First-principles data

According to GGA-PBEsol, 2H-SiC (P63mc) (-1.5% biaxial strain in the (0001) plane) has a lattice parameter along the a axis of 3.029 angstrom, a unit-cell parameter c of 5.063 angstrom, a crystallographic density Dx of 3.309 g/cm3, a mean nearest-neighbour distance of 1.862 angstrom, a min. C–1NN distance of 1.862 angstrom and a distance from carbon to the furthest atom in its first coordination sphere of 1.892 angstrom. In the lab, unstrained SiC (2H wurtzite, P63mc) shows a density of 3.2 g/cm³ (single crystal, X-ray density, X-ray diffraction). In the lab, unstrained SiC (2H, P63mc) shows a = 3.08 Å (approximate value).

At the GGA-PBE level, MnFeAs (P-62m) (remark: doubtful) shows a N(E) within ~0.2 eV of EF of 0.437 states/eV per atom and a DOS spin polarization near EF of -27.59 %.

According to GGA-PBEsol, tetragonal AuAg9In2 (P4/mmm) (+2.4% biaxial strain in the (100) plane, other dimensions held) (remark: doubtful) has a N(E) within ~0.4 eV of EF of 0.264 states/eV per atom and a total energy per atom referenced to zero strain of 14.06 meV atom⁻¹.

According to GGA-PBE, tetragonal Ru2PtCuAl (I4mm) has an atomic volume of 14 A^3/atom.

According to DFT-LDA, rock salt CdTe has a transverse wave speed cT in a polycrystalline solid of 1.791 km s⁻¹ and a Debye temperature derived from elastic moduli of 201.6 K. Measurements on CdTe (zincblende, F-43m) find a transverse speed of sound of 1.7 km/s (300 K) and a Debye temperature of 160 K (calorimetric, low-temperature limit).

At the PBE+D3(BJ) level, orthorhombic PdS2 (Pbca) (+2% biaxial strain in the (001) plane) shows an atomic volume of 18 A^3/atom. Experiment gives unstrained PdS2 (Pbca) a volume of 18.99 Å³/atom (diffraction).

According to PET-OMAD-S (machine-learned potential), a sheet of MoO3 (+0.8% biaxial strain in its plane) has a total energy per atom referenced to zero strain of 1.093 meV atom⁻¹ and a mean in-plane stress (σxx + σyy)/2 (negative in compression) of 1.202 N/m.

According to HSE06@PBE, alpha-PbO2-type GeO2 (Pbcn) has a computed band gap of 3.1 eV. In the lab, GeO2 (rutile, P42/mnm) shows a band gap of 4.6 eV.

According to MACE-MPA-0 (machine-learned potential), MgSnN2 (P3m1) (remark: without LO-TO splitting) has a maximum zone-center phonon frequency (no LO-TO splitting) of 631 cm^-1.

According to r²SCAN, trigonal InGaAlP3 (P3m1) has a direction-averaged hole mass mh (harmonic mean) of 0.285 mₑ.

According to GGA-PBE, cubic K2SiF6 (-1.6% uniaxial strain along [001]) has an ε(0) of 6.

According to optB88-vdW, trigonal Pt3TeSe5 (P3m1) has a N(E) within ~0.2 eV of EF of 0.269 states/eV per atom.

According to GGA-PBEsol, orthorhombic ordered In0.75Ga0.25P0.75Sb0.25 (Pmm2) (+1.12% shear strain between [001] and [100]) has a mean nearest-neighbour distance of 2.501 angstrom, a min. Sb–1NN distance of 2.742 angstrom and a distance from antimony to the furthest atom in its first coordination sphere of 2.760 angstrom.

At the GGA-PBEsol level, tetragonal ordered Sn0.5Ge0.5Se0.5Te0.5 (P4/mmm) (remark: without LO-TO splitting) shows a maximum zone-center phonon frequency (no LO-TO splitting) of 122 cm^-1.

At the GGA-PBE level, trigonal FeNiSbCl (P3m1) shows a computed band gap of 0.0 eV.

According to r²SCAN, hexagonal WAs (P6_3mc) has a N(E) within ~0.2 eV of EF of 0.890 states/eV per atom.

According to PET-MAD-S 1.6 (machine-learned potential), trigonal In2Ga3AlSb6 (P3m1) has a single-crystal elastic constant C44 of 21.86 GPa, a Poisson's ratio (Voigt–Reuss–Hill average) of 0.272, an empirically estimated Vickers hardness of 3.709 GPa, a longitudinal sound speed in the polycrystalline material of 3.837 km s⁻¹, a transverse wave speed cT in a polycrystalline solid of 2.146 km s⁻¹ and a Debye temperature derived from elastic moduli of 226.3 K.

According to GGA-PBE, tetragonal AgCoAl (I4mm) (+4.5% biaxial strain in the (001) plane) (remark: without LO-TO splitting) has a maximum zone-center phonon frequency (no LO-TO splitting) of 286 cm^-1.

According to LAK, trigonal CrZr4NbN6 (P-3m1) (on the lattice of CrTi4NbN6) has a N(E) within ~0.4 eV of EF of 0.255 states/eV per atom, a DOS spin polarization near EF of -4.91 % and a largest on-site spin moment of 2.197 Bohr magnetons.

According to PET-OMat-S (machine-learned potential), PbCdSeTe (R3m) (+1.6% uniaxial strain along [0001], other dimensions held) has a lowest optical-branch frequency at the BZ center (negative for an imaginary mode) of 40.66 cm^-1.

At the GGA-PBE level, Ru3HgC (Pm-3m) shows a lattice parameter along the a axis of 4.101 angstrom, a crystallographic density Dx of 12.41 g/cm3, a mean nearest-neighbour distance of 2.221 angstrom, a min. C–1NN distance of 2.051 angstrom and a distance from carbon to the furthest atom in its first coordination sphere of 2.051 angstrom.

According to GGA-PBEsol, monoclinic Fe2PtNi (P2/m) has a magnetic moment of 1.6 μ_B/atom.

At the MACE-MPA-0 (machine-learned potential) level, tetragonal KScTi2O6 (P4/mmm) shows a single-crystal elastic constant C11 of 288.0 GPa, a single-crystal elastic constant C12 of 127.8 GPa, a single-crystal elastic constant C13 of 101.1 GPa, a single-crystal elastic constant C33 of 401.4 GPa and a single-crystal elastic constant C44 of -0.17 GPa.

According to HSE06@PBE, GeSiO4 (P-421m) (+2.4% biaxial strain in the (001) plane, other dimensions held) has a computed band gap of 4.4 eV.

According to r²SCAN, trigonal Zn3SeTe2 (P3m1) (-2% biaxial strain in the (0001) plane) has an electron effective mass of 0.14 mₑ.

At the GGA-PBEsol level, RuCuAl2 (Cmmm) shows a N(E) within ~0.4 eV of EF of 0.311 states/eV per atom.

According to PW91, an atomically thin sheet of MoSe2 has an ionization potential (IP) of 5.3 eV.

At the PET-OMat-S (machine-learned potential) level, trigonal TiSi5C6 (P3m1) (+1% uniaxial strain along [11-20]) shows a total energy per atom referenced to zero strain of 1.266 meV atom⁻¹ and a longitudinal stress in uniaxial tension (+) or compression (−) of 3.699 GPa.

At the PET-MAD-S 1.6 (machine-learned potential) level, tetragonal Sr2AlTaO6 (P4/mmm) (-2% biaxial strain in the (001) plane) shows an atomic volume of 12 A^3/atom.

According to GGA-PBE, rhombohedral In4CdAs4S (R3m) has a crystallographic density Dx of 5.170 g/cm3, a mean nearest-neighbour distance of 2.634 angstrom, a lattice parameter along the a axis of 4.350 angstrom, a unit-cell parameter c of 53.13 angstrom and a mean In-site bond distance (CN = 4) of 2.662 angstrom.

According to GGA-PBE, monoclinic MnFeGa2F10 (C2/m) has a bulk modulus B0 of 88 GPa.

At the GGA-PBE level, high-temperature clinoenstatite (MgSiO3) (C2/c) (+1.5% biaxial strain in the (001) plane) shows a total energy per atom referenced to zero strain of 2.552 meV atom⁻¹ and an average in-plane normal stress (+ tensile, − compressive) of 2.565 GPa.